formula, symmetry, case, method, remark, result, expt.
tetragonal Al6PAs3Sb2, P-4m2, -, TM, -, ΔH_f -0.3 eV per atom, -
delta-Sb2Te, -, -, BEEF-vdW, -, mean atomic volume 34 Å³ per atom, -
L12 AuTi3, -, -, DFT-r2SCAN, -, mean atomic volume 17 Å³ per atom, volume 17.83 Å³/atom (diffraction)
MnFe2Ni, R-3m, -, optB88-vdW, doubtful: it includes the strain energy of another functional's geometry, ΔH_f 0.2 eV per atom, -
monoclinic Cd3HgSTe3, Pm, -, DFT-r2SCAN, -, lowest q = 0 optical phonon frequency ν_opt (minus sign if imaginary) 19.82 cm⁻¹, -
CrWN2, Pmm2, -, DFT-r2SCAN, -, volumetric mass density 11.87 g/cm^3; ⟨d_NN⟩ 2.105 Å; unit cell dimension a 2.757 Å; unit-cell parameter b 2.787 Å; unit-cell edge length c 4.803 Å; average Cr-site bond length (6 nearest neighbors) 2.101 Å, -
orthorhombic MgAl2Se4, Cccm, -, DFT-PBEsol, -, mean atomic volume 23 Å³ per atom, -
tetragonal Y3LuZn2In2, P-4m2, -, DFT-PBEsol, -, mean atomic volume 23 Å³ per atom, -
WIr4Al3, P4/mmm, -, DFT-r2SCAN, -, volumetric mass density 15.61 g/cm^3; ⟨d_NN⟩ 2.595 Å; unit cell dimension a 2.902 Å; unit-cell edge length c 13.05 Å; average Ir-site bond length (12 nearest neighbors) 2.717 Å, -
monoclinic Cu2SnO2, C2/c, -, DFT-r2SCAN, without LO-TO splitting, highest phonon wavenumber at q = 0 (without LO–TO splitting) 578 cm⁻¹, -
cubic TiNbMoRu, F-43m, -, DFT-r2SCAN, without LO-TO splitting, highest phonon wavenumber at q = 0 (without LO–TO splitting) 265 cm⁻¹, -
GeBi2STe3, R3m, -, r²SCAN+rVV10, -, calculated energy band gap 0.3 eV, -
orthorhombic AgZn2AlSe2S2, Fmm2, -, optB86b-vdW, -, mean atomic volume 22 Å³ per atom, -
tetragonal ScAlGe, I4/mmm, -, DFT-HSE06, -, calculated energy band gap 0.0 eV, -
tetragonal BaPbMo2O8, I-4, -, DFT-PBEsol, -, "m_h* (harmonic average over directions) 2.551 mₑ; G_VRH 21.83 GPa; isotropic Young's modulus in the Voigt–Reuss–Hill (VRH) scheme 59.21 GPa; highest Γ-point phonon frequency of the simulation cell 884.7 cm⁻¹; energy of mixing ΔE_mix (reference states: PbMoO4 and BaMoO4, both in space group I41/a) 5.124 meV/atom; VRH Poisson's ratio 0.356", -
monoclinic ZrTiZn10, C2/m, -, PET-OMat-S (machine-learned potential), -, B_0 88 GPa, -
Sr2ThCu2S5, C2/m, -, SG4, -, m_e* 0.48 mₑ, -
orthorhombic MgHgSe2, Pmn21, -, PET-OMAD-S (machine-learned potential), -, mean atomic volume 27 Å³ per atom, -
tetragonal manganese distannide (MnSn2), P4/mmm, -, WC, not the ground state, net spin moment 1.1 μB per atom, -
rhombohedral PbCdSSe, R3m, -, DFT-PBEsol, -, B_0 67 GPa, -
tetragonal Y2SbO2, I4/mmm, -, DFT-r2SCAN, -, ρλ along the c-axis 5600 10⁻¹⁶ Ω m², -
ZrNi2Sn, Fm-3m, -, DFT-r2SCAN, -, EPC constant λ 0.757; electron mean free path at 300 K 2.819 nm, -
orthorhombic CsAlSeS, Ama2, uniaxially strained by +0.5% along [001], DFT-r2SCAN, -, elastic strain energy 0.030 meV/atom; uniaxial normal stress (compression negative) 0.053 GPa, -
monoclinic Fr3Cs3H2Cl4, C2/m, -, DFT-r2SCAN, -, volumetric mass density 4.093 g/cm^3; ⟨d_NN⟩ 3.403 Å; unit cell dimension a 25.43 Å; unit-cell parameter b 4.863 Å; unit-cell edge length c 8.424 Å; lattice angle β of the conventional cell 109.3 degrees, -